Simulation summary

GFN1-xTB (tight binding) predicts that Sn3Ge3Si4 (Imm2) (+1.5% uniaxial strain along [010]) has a volume per atom of 26 Å3/atom.
As measured, unstrained CdS (P63mc) has a band gap of 2.4 eV (bulk). PW91 predicts that cadmium sulfide (CdS) (P6_3mc, hexagonal) (fixed CdSe cell) has a calculated smallest direct gap of 0.879 eV.
PBEsol predicts that a sheet of MoReS4 (uniaxial Δa/a0 = +1% at fixed transverse dimensions, with a the shortest lattice vector) (remark: without LO-TO splitting) has a highest phonon wavenumber at q = 0 (without LO–TO splitting) of 412 cm^-1.
r2SCAN gives tungsten digermanide (WGe2) (I4/mmm, tetragonal) (under uniaxial strain of +1.5% in the [001] direction) a mean density of states in a window of roughly ±0.2 eV centred on EF of 0.254 states/eV per atom and a mean magnitude of the group velocity on the Fermi surface of 4.805 10⁵ m/s.
PET-OMat-S+D3(BJ) (machine-learned potential) gives a sheet of mercuric iodide (HgI2) a lowest zone-centre optic mode frequency (negative when imaginary) of 13.43 cm^-1.
r2SCAN+rVV10 predicts that Ga2Al4N3Sb3 (P3m1) (at 0.5 GPa) has a change in cell volume of -0.746 %.
PBE gives SnGe5N8 (Pm, monoclinic) an electron effective mass of 0.23 m₀.
rev-vdW-DF2 predicts that HfZr2VTe8 (P3m1) has a total magnetic moment per atom of 0.1 Bohr magnetons per atom.
r2SCAN predicts that rubidium cadmium fluoride (RbCdF3) (Pm-3m, cubic) (remark: doubtful) has a direction-averaged hole mass mh (harmonic mean) of 1.018 m₀.
r2SCAN+D3(BJ) predicts that WHfS2Se2 (Pm) has a ρ of 7.660 g cm⁻³, a ⟨dNN⟩ of 2.485 angstrom, a lattice parameter along the a axis of 5.956 angstrom, a b-axis length of 3.372 angstrom, a lattice parameter c of 12.62 angstrom and a lattice parameter β (conventional cell) of 90.40 deg.
PBE predicts that Ni2AgSn (Fm-3m, cubic) has an electronic DOS g(EF) of 0.581 states/eV per atom and a mean magnitude of the group velocity on the Fermi surface of 6.088 10⁵ m/s.
PBEsol predicts that Ga2PAs (P3m1, trigonal) (remark: without LO-TO splitting) has a highest phonon wavenumber at q = 0 (without LO–TO splitting) of 365 cm^-1.
PBE gives Ni4SiGeO8 (F-43m, cubic) (-4.5% (001) biaxial strain) (remark: doubtful) an electron effective mass of 0.98 m₀.
PBEsol gives B11 TiAg (P4/nmm) (+1.5% uniaxial strain along [100]) a lowest zone-centre optic mode frequency (negative when imaginary) of 98.53 cm^-1.
PBEsol gives MoMn5Ir2 (Amm2, orthorhombic) (-1.6% (010) biaxial strain) a volume per atom of 12 Å3/atom.
PBE predicts that Mn3Zn2Ga (P4/mmm, tetragonal) has a total magnetic moment per atom of 1.4 Bohr magnetons per atom.
PET-OMAD-S (machine-learned potential) predicts that TaW (Cmmm, orthorhombic) (under uniaxial strain of -3% in the [100] direction) has a volume per atom of 16 Å3/atom.
LDA predicts that SbInSeTe2 (R3m) (on the lattice of SbGaSeTe2) has a mean density of states in a window of roughly ±0.2 eV centred on EF of 0.136 states/eV per atom.
PBEsol predicts that BaCaSn2O6 (Fm-3m) has an electron effective mass of 0.18 m₀.
PBE+D3(BJ) predicts that TaMoS4 (Cm, monoclinic) (-1.5% (100) biaxial strain) has a mean density of states in a window of roughly ±0.2 eV centred on EF of 0.465 states/eV per atom, an energy relative to the unstrained structure of 7.099 meV per atom and an average in-plane stress (σxx + σyy)/2 (tensile > 0) of -4.168 GPa.
MACE-MPA-0 (machine-learned potential) predicts that Mg3CdZn2O6 (Cm, monoclinic) (under uniaxial strain of +3% in the [010] direction) has a volume per atom of 13 Å3/atom.
LDA predicts that HfZrN2 (P-3m1, trigonal) (under uniaxial strain of -1.5% in the [11-20] direction) has a volume per atom of 11 Å3/atom.
PBE+U predicts that Na2CoRe2O8 (P-1, triclinic) has a total magnetic moment per atom of 0.1 Bohr magnetons per atom.
When Te (P3221) is measured, the highest zone-centre phonon is 141.1 cm⁻¹ (hexagonal (trigonal) tellurium, Raman). rVV10 gives trigonal tellurium (remark: without LO-TO splitting) a highest phonon wavenumber at q = 0 (without LO–TO splitting) of 123 cm^-1.